First-principles data

formula & symmetry & case & functional & calculated direct band gap [eV] & experiment \\
\hline
diamond cubic Si & - & single point on the r2SCAN geometry & an optimally tuned hybrid & 3.25 & smallest direct gap = 3.4 eV (diamond, approximate) \\
Ba3InS4Cl & I4/mcm & - & optB88-vdW & 2.89 & - \\
layered LiCoO2 & R-3m & - & vdW-DF3-opt2 & 1.13 & - \\
orthorhombic TiOBr & Pmmn & r2SCAN+U+rVV10 relaxed structure & HLE17 & 0.86 & band gap = 2.0 eV (single crystal, transmittance edge) \\